First-principles data

r2SCAN predicts that RuRhNiCo in No. 35 has a net magnetic moment of 1.3 μB/atom.
LDA predicts that NbCrSe5 in No. 11 has a net magnetic moment of 0.4 μB/atom.
PBEsol predicts that Ti2Co3Ni2Al3 in P4mm (remark: doubtful: the run may have ended in a false, metastable or unconverged electronic or spin state) has a net magnetic moment of 0.0 μB/atom.
PBEsol predicts that CrCo8 in No. 139 (+0.8% uniaxial strain along [100]) (remark: doubtful) has a net magnetic moment of 1.0 μB/atom.
r2SCAN predicts that lanthanum chromite in No. 74 has a net magnetic moment of 0.0 μB/atom.
PBEsol gives iron monoboride in No. 62 (spins alternating (010) planes) a net magnetic moment of 0.0 μB/atom. Experimentally, FeB (Pnma) has a saturation moment per atom of 0.56 μB (extrapolated to 0 K).
PBEsol predicts that Mn2AlInN in No. 123 has a net magnetic moment of 1.1 μB/atom.
TM predicts that Sr2LuFeO6 in No. 225 (-1% biaxial strain in the (001) plane) (remark: not the ground state) has a net magnetic moment of 0.3 μB/atom.
SCAN predicts that tetracobalt nitride in No. 221 has a net magnetic moment of 1.3 μB/atom.
LAK gives trimanganese silicide in No. 223 (on the lattice of Mo3Si) a net magnetic moment of 2.8 μB/atom.
rVV10 gives LaVMnP2 in I-4m2 (remark: doubtful) a net magnetic moment of 0.2 μB/atom.
LDA gives NpN in Fm-3m a net magnetic moment of 1.3 μB/atom. In the lab, it shows a saturation moment per atom of 0.7 μB (NaCl type, extrapolated to 0 K).
LDA gives ZrMnGe in No. 139 a net magnetic moment of 0.4 μB/atom.
MS-B86bl predicts that Co2Ga2S5 in P63/mmc has a net magnetic moment of 0.2 μB/atom.
r2SCAN predicts that Ni2Fe in No. 10 (+1.8% shear strain between [010] and [001]) has a net magnetic moment of 1.4 μB/atom. Experiment gives unstrained Ni2Fe (alloy, Fm-3m) a saturation moment per atom of 1.444 μB (2 K, SQUID).
PBEsol gives calcite-type iron borate in No. 167 (+1% uniaxial strain along [0001]) a net magnetic moment of 0.0 μB/atom.